Calculated properties

HP1-SiS2 (P21/c), +1.2% shear strain between [010] and [100]
functional: r2SCAN+D3(BJ)
hole eff. mass (directional harmonic avg.): 1.481 mₑ
strain energy Es: 0.114 meV per atom
shear component of the stress tensor: 0.138 GPa

Sr2Bi2O7 (C2/m), on the lattice of Ba2Bi2O7
functional: r2SCAN
remark: doubtful
hole eff. mass (directional harmonic avg.): 2.848 mₑ

copper(I) dicyanamide (CuC₂N₃) (Cmcm)
functional: r2SCAN+D3(BJ)
remark: doubtful
hole eff. mass (directional harmonic avg.): 1.018 mₑ

2H-tungsten disulfide (P6₃/mmc)
functional: rVV10
hole eff. mass (directional harmonic avg.): 0.678 mₑ
expt.: WS2 (single-layer 2H, P63/mmc): hole mass = 0.45 m_e (monolayer, doped, 85 K, ARPES)